PBEsol predicts that YGaO3 in P3m1, no. 156 has a calculated smallest direct gap of 1.389 eV.
B3LYP gives cubic BP (-1.5% biaxial strain in the (001) plane) a calculated smallest direct gap of 4.850 eV. As measured, BP (F-43m) has a smallest direct gap of 4.25 eV (film, photo- and electroreflectance).
HSE06@PBE gives t-ZrO2 (-2.4% biaxial strain in the (001) plane) a calculated smallest direct gap of 6.371 eV. Measurements on ZrO2 (tetragonal, P42/nmc) find a smallest direct gap of 5.87 eV (film, nanostructure, 5 nm layers in Al2O3 nanolaminate, Al2O3 absorption subtracted, optical transmission and reflection).
LDA gives Cu2HgTiS4 in I-42m a calculated smallest direct gap of 0.458 eV.
r²SCAN+D3(BJ) gives TiHf3Se8 in C2/m, no. 12 (+4.5% shear strain between [100] and [010]) a calculated smallest direct gap of 0.324 eV.
PBEsol predicts that Ga2InPAs2 in Imm2, no. 44 (-3% biaxial strain in the (001) plane) has a calculated smallest direct gap of 0.359 eV.
GW (G₀W₀@PBE) predicts that NbTaO5 in Pm, no. 6 has a calculated smallest direct gap of 3.620 eV.
HSE06@PBE predicts that α-quartz SiO2 in P3121, no. 152 (+1% biaxial strain in the (0001) plane) has a calculated smallest direct gap of 7.788 eV. In the lab, unstrained SiO2 (P42/mnm) shows an optical gap of 8.75 eV (single crystal, 290 K, optical absorption threshold).
PBE predicts that paraelectric NbLiO3 in R-3c, no. 167 has a calculated smallest direct gap of 2.610 eV. Experiment gives NbLiO3 (R3c) a smallest direct gap of 4.0 eV (single crystal, 298 K, direct transition).
PBE gives Zr2SnSiO8 in I-4m2 (+1% biaxial strain in the (001) plane) a calculated smallest direct gap of 3.360 eV.
GW (G₀W₀@PBE) gives WMoTeSe3 in P1 (+2% uniaxial strain along [001]) a calculated smallest direct gap of 1.544 eV.
PBE predicts that GaB2P3 in Cmc21, no. 36 (-1.2% biaxial strain in the (100) plane) has a calculated smallest direct gap of 0.369 eV.
B3LYP predicts that CsCl-type NaI has a calculated smallest direct gap of 4.164 eV. In the lab, NaI (Fm-3m) shows a band gap of 5.8 eV.
vdW-DF predicts that AlGa3N4 in Cm, no. 8 (-1.5% uniaxial strain along [001]) has a calculated smallest direct gap of 2.669 eV. In the lab, AlGa3N4 (alloy, P63mc) shows a band gap of 3.95 eV (film, 106 nm, 300 K, spectroscopic ellipsometry).
revTPSS predicts that Nb2O5 in Pbam, no. 55 (+1% uniaxial strain along [010]) has a calculated smallest direct gap of 2.795 eV. Measurements on unstrained Nb2O5 (orthorhombic, Pbam) find a band gap of 3.5 eV.
HSE06@PBE gives GeSi3 in Cmcm, no. 63 (+3% uniaxial strain along [001]) a calculated smallest direct gap of 0.845 eV.
GW (G₀W₀@PBE) predicts that HfSi3O8 in C2/m, no. 12 has a calculated smallest direct gap of 5.636 eV.
PBEsol predicts that a sheet of ZnCdP2S6 has a calculated smallest direct gap of 2.348 eV.
TPSS predicts that Ge3N4 in P31c has a calculated smallest direct gap of 2.415 eV.
GW (G₀W₀@PBE) predicts that Ge3Si5 in P3m1 (+3.38% shear strain between [1-100] and [0001]) has a calculated smallest direct gap of 1.095 eV.
mBJ gives GeSiO4 in Cmmm, no. 65 (+1.5% biaxial strain in the (001) plane) a calculated smallest direct gap of 4.133 eV.
HSE06@PBE gives an isolated sheet of Ga5InTe5Se (+1.5% biaxial strain in its plane) a calculated smallest direct gap of 1.845 eV.
LDA predicts that SnSi3Ge4 in P-43m, no. 215 has a calculated smallest direct gap of 0.230 eV.
HSE06@PBE predicts that Zr2CaPbO6 in P4/mmm, no. 123 has a calculated smallest direct gap of 4.325 eV.
r2SCAN predicts that Al2AsBi in R3m, no. 160 (remark: doubtful: the gap is so narrow that the bands may be crossed or inverted) has a calculated smallest direct gap of 0.040 eV.
PBE gives FeCa2I6 in Fm-3m, no. 225 (on the lattice of Sr2FeI6) a calculated smallest direct gap of 0.635 eV.
HSE06 predicts that SnGe3SSe3 in Pm has a calculated smallest direct gap of 1.403 eV.
HSEsol predicts that Ga2O3 in R-3, no. 148 has a calculated smallest direct gap of 4.673 eV. As measured, Ga2O3 (β, C2/m) has a smallest direct gap of 4.9 eV (ARPES).
HSE03 predicts that Cu2ClI in P3m1 has a calculated smallest direct gap of 1.793 eV.
r²SCAN+D4 predicts that Al2PAs in R3m, no. 160 (+3% uniaxial strain along [0001], other dimensions held) has a calculated smallest direct gap of 2.590 eV.
r²SCAN+D3(BJ) predicts that MgZnSbI in P3m1 (remark: doubtful: the gap is so narrow that the bands may be crossed or inverted) has a calculated smallest direct gap of 0.086 eV.
PW91 predicts that AlGa2PAs2 in P3m1, no. 156 (+1.2% uniaxial strain along [0001]) has a calculated smallest direct gap of 0.704 eV.